Computed values

ordered Ta₀.₂₅Nb₀.₇₅As₀.₂₅P₀.₇₅ (space group Cm, no. 8), external pressure of 15 GPa | rSCAN | density of states within about 0.2 eV of the Fermi level 0.117 states/eV per atom
Co₃Cu₄Fe₃ (space group P3m1, no. 156) | hybrid DFT (HSE06) | density of states within about 0.2 eV of the Fermi level 0.362 states/eV per atom | spin polarisation near the Fermi level -34.68 % | largest spin moment on one atom 3.183 μB
Co₂NiPt (space group Amm2, no. 38), biaxial ε_∥ = -3%, (100) plane | DFT (PBEsol) (remark: doubtful: the average over energy may be far from the value at the Fermi level itself, and can even change the other way) | density of states within about 0.2 eV of the Fermi level 0.968 states/eV per atom | spin polarisation near the Fermi level -67.66 %
BaCo₂Ge (space group P6₃/mmc, no. 194) | hybrid DFT (HSE06) | density of states within about 0.2 eV of the Fermi level 0.263 states/eV per atom | spin polarisation near the Fermi level 5.28 % | largest spin moment on one atom 2.015 μB
CaLu3Se4 (space group Cmmm), on the lattice of CaLa3Se4 | WC | density of states within about 0.2 eV of the Fermi level 0.549 states/eV per atom
ψ-Au₃In₂, biaxial ε_∥ = +0.8%, (101̄0) plane | hybrid DFT (HSE06) | density of states within about 0.2 eV of the Fermi level 0.225 states/eV per atom | energy relative to the unstrained cell -0.013 meV/atom | mean in-plane stress, positive in tension -0.079 GPa
F₆NaPdTl₂ (space group I4/mmm, no. 139) | DFT (PBEsol) | density of states within about 0.2 eV of the Fermi level 0.498 states/eV per atom
AuCu₃Sn₆ (space group R3̄m, no. 166) | DFT (PBEsol) | density of states within about 0.2 eV of the Fermi level 0.412 states/eV per atom | shear modulus (Hill average) 23.29 GPa | Young's modulus (Hill average) 63.76 GPa | elastic constant C11 109.0 GPa | elastic constant C12 67.78 GPa | elastic constant C13 63.94 GPa
oP10-iron tetraboride, biaxial ε_∥ = -3%, (001) plane | DFT (PBEsol) | density of states within about 0.2 eV of the Fermi level 0.317 states/eV per atom | energy relative to the unstrained cell 27.45 meV/atom | mean in-plane stress, positive in tension -21.72 GPa
CoNi₄Pd₂ (space group R3m, no. 160) | DFT (r2SCAN) | density of states within about 0.2 eV of the Fermi level 0.933 states/eV per atom | spin polarisation near the Fermi level -69.03 % | largest spin moment on one atom 2.010 μB
ReTa₂ (space group I4/mmm, no. 139), at the lattice parameters of Ta₂Cr | r²SCAN+rVV10 | density of states within about 0.2 eV of the Fermi level 0.313 states/eV per atom | mean Fermi velocity 8.489 10⁵ m/s
TiRuRhTl (space group F-43m) | DFT (PBEsol) | density of states within about 0.2 eV of the Fermi level 0.190 states/eV per atom | mean Fermi velocity 3.441 10⁵ m/s | shear modulus (Hill average) 73.97 GPa | Young's modulus (Hill average) 198.1 GPa | elastic constant C11 284.5 GPa | elastic constant C12 165.5 GPa
PdSe (space group P63mc) | vdW-DF3-opt2 | density of states within about 0.2 eV of the Fermi level 0.878 states/eV per atom | mean Fermi velocity 4.531 10⁵ m/s | energy relative to the R-3m structure 166.1 meV/atom
Au₃Sc₄Zn (space group P4/mmm, no. 123) | DFT (r2SCAN) | density of states within about 0.2 eV of the Fermi level 0.606 states/eV per atom
Ba2GaSn2 (space group Cmc21), on the lattice of Ba2GaBi2 | DFT (PBEsol) | density of states within about 0.2 eV of the Fermi level 0.756 states/eV per atom
Ge₂IrLaMg (space group I4̄m2, no. 119), under uniaxial strain of +2.4% in the [001] direction | rMGGAC | density of states within about 0.2 eV of the Fermi level 0.400 states/eV per atom
MoSi (space group P2₁3, no. 198) | hybrid DFT (HSE06) | density of states within about 0.2 eV of the Fermi level 0.429 states/eV per atom
CeSi (space group Pnma), +1.6% uniaxial strain along [010] | DFT (PBEsol) | density of states within about 0.2 eV of the Fermi level 3.253 states/eV per atom | spin polarisation near the Fermi level 47.32 % | largest spin moment on one atom 0.453 μB | energy relative to the unstrained cell 1.675 meV/atom | uniaxial stress, positive in tension 1.382 GPa
AgNi₂Ru₄ (space group Imm2, no. 44) | DFT-LDA | density of states within about 0.2 eV of the Fermi level 0.986 states/eV per atom
ordered In₀.₂₅Ga₀.₂₅Al₀.₅Sb (space group P222, no. 16), under +1.12% shear between [010] and [100] | WC | density of states within about 0.2 eV of the Fermi level 0.372 states/eV per atom
AuBaP₂Rh (space group I4̄m2, no. 119) | rMGGAC | density of states within about 0.2 eV of the Fermi level 0.719 states/eV per atom
La₃RhS₂ (space group I4/mmm, no. 139) | hybrid DFT (HSE06) (remark: doubtful) | density of states within about 0.2 eV of the Fermi level 0.601 states/eV per atom
Bi₄S₂Se (space group R3̄m, no. 166) | DFT-LDA | density of states within about 0.2 eV of the Fermi level 0.157 states/eV per atom
Heusler MnCo2Si (space group Fm-3m), +2% biaxial strain in the (111) plane | DFT (PBEsol) | density of states within about 0.2 eV of the Fermi level 0.309 states/eV per atom | mean Fermi velocity 5.095 10⁵ m/s | spin polarisation near the Fermi level 98.74 % | largest spin moment on one atom 2.967 μB | energy relative to the unstrained cell 13.03 meV/atom | mean in-plane stress, positive in tension 9.442 GPa; vs experiment: unstrained MnCo2Si (Heusler, Fm-3m): ordered moment = 3.57 μB (for Mn)
F₆MoPb (space group Fm3̄m, no. 225) | OFR2 | density of states within about 0.2 eV of the Fermi level 1.007 states/eV per atom | spin polarisation near the Fermi level 100 % | largest spin moment on one atom 1.702 μB
SeSn₃Te₂ (space group R32, no. 155) | DFT (r2SCAN) | density of states within about 0.2 eV of the Fermi level 0.327 states/eV per atom
AuV (space group P2₁/m, no. 11) | DFT (PBEsol) (remark: doubtful) | density of states within about 0.2 eV of the Fermi level 0.778 states/eV per atom | mean Fermi velocity 3.191 10⁵ m/s
CuLaPdZn (space group R3m, no. 160) | hybrid DFT (HSE06) | density of states within about 0.2 eV of the Fermi level 0.471 states/eV per atom | mean Fermi velocity 6.001 10⁵ m/s
selenium (Se) (space group C2/m, no. 12), external pressure of 6 GPa | vdW-DF2 (remark: doubtful) | density of states within about 0.2 eV of the Fermi level 0.593 states/eV per atom
Fe₃Ge (space group Fm3̄m, no. 225), under uniaxial strain of +1% in the [111] direction | MS2 | density of states within about 0.2 eV of the Fermi level 0.830 states/eV per atom | mean Fermi velocity 3.311 10⁵ m/s | spin polarisation near the Fermi level -29.76 % | largest spin moment on one atom 2.418 μB | energy relative to the unstrained cell 1.530 meV/atom | uniaxial stress, positive in tension 0.503 GPa; vs experiment: unstrained Fe3Ge (Pm-3m): ordered moment = 2.2 μB (for Fe, magnetization and Mossbauer spectroscopy)
Fe₂Sb₃ (space group R3̄c, no. 167), biaxial ε_∥ = -0.75%, (0001) plane | DFT (PBEsol) | density of states within about 0.2 eV of the Fermi level 0.743 states/eV per atom | spin polarisation near the Fermi level -24.05 % | largest spin moment on one atom 0.504 μB | magnetocrystalline anisotropy (positive for an easy axis) 0.043 meV/atom | magnetocrystalline anisotropy per volume (positive for an easy axis) 0.367 MJ/m³ | orbital moment of the most magnetic element 0.025 μB
AsLa₂N (space group P4/nmm, no. 129) | WC | density of states within about 0.2 eV of the Fermi level 0.148 states/eV per atom